| compound | symmetry | case | theory | remark | result | observed |
|---|---|---|---|---|---|---|
| MgAg2SiS4 | I-4 | - | PBEsol | - | theoretical VBM–CBM gap 1.72 eV | - |
| TlGaBi2 | P4/mmm | at a pressure of 3 GPa | revPBE | - | volume per atom 29.0 A^3/atom | - |
| In2GaAlO4 | P-3m1 | - | PBEsol | - | crystallographic density D_x 6.638 g/cm^3; average nearest-neighbour interatomic distance 2.040 Å; cell parameter a 2.947 Å; cell parameter along the c axis 12.99 Å; avg. NN distance at the In site (2 neighbors) 2.256 Å | - |
| β-lanthanum | - | - | PBEsol | doubtful | electronic DOS in a window of about ±0.2 eV centered on the Fermi energy 1.879 states/eV per atom | - |
| ScSbSe2Te | R3m | - | PBEsol | doubtful: the gap is so narrow that the bands may be inverted | CBM effective mass 0.72 m_0 | - |
| WSSe | Cm | +3% [010] uniaxial strain | GW (G₀W₀@PBE) | - | theoretical direct band gap 1.875 eV | WSSe (alloy, P63/mmc): optical gap = 1.77 eV (1 layer, micro-photoluminescence peak) |
| Ni3Pd | Cmmm | - | PBEsol | - | electronic DOS in a window of about ±0.2 eV centered on the Fermi energy 1.532 states/eV per atom; average Fermi velocity 2.702 10⁵ m/s; spin polarisation in the vicinity of the Fermi level -67.55 %; largest local magnetic moment (spin contribution) 0.708 μ_B | - |
| half-Heusler DyPtBi | - | - | PBEsol | - | elastic constant C11 136.8 GPa; elastic constant C12 65.82 GPa; elastic constant C44 40.33 GPa; ν (Hill average) 0.313; isotropic aggregate V_P 3.325 km s⁻¹; polycrystalline shear wave velocity 1.736 km s⁻¹ | - |
| MgHgO2 | P3m1 | - | LDA | - | theoretical VBM–CBM gap 0.00 eV | - |
| TiVSi4 | F222 | +2% biaxial strain parallel to (100), zero out-of-plane strain | r2SCAN | - | average nearest-neighbour interatomic distance 2.522 Å; shortest bond length from Si to its first coordination sphere 2.506 Å; maximum first-shell bond length around silicon 2.814 Å | - |
| zinc-blende SiGe | F-43m | -1.2% biaxial strain in the (110) plane | PBE+rVV10L | - | volume per atom 21.6 A^3/atom | - |
| Mg2CdZn3O6 | Cm | -1.5% uniaxial strain along [001] | PBEsol | - | theoretical VBM–CBM gap 1.11 eV | - |
| MnPd2As | Fm-3m | - | PBEsol | - | magnetization M 1.05 μB/atom | - |
| 2H-silicon carbide | - | hexagonal wurtzite as starting point | GFN1-xTB (tight binding) | - | total-energy difference E − E_R3m 25.82 meV per atom | - |
| FeCo2Ni | P4/mmm | -1% [100] uniaxial strain | LDA | doubtful | electronic DOS in a window of about ±0.2 eV centered on the Fermi energy 1.081 states/eV per atom; spin polarisation in the vicinity of the Fermi level -26.06 % | - |
| Pb3ZnS4 | R-3m | using the Pb3ZnSe4 cell parameters | PBEsol | - | average nearest-neighbour interatomic distance 2.913 Å; avg. NN distance at the S site (6 neighbors) 2.955 Å | - |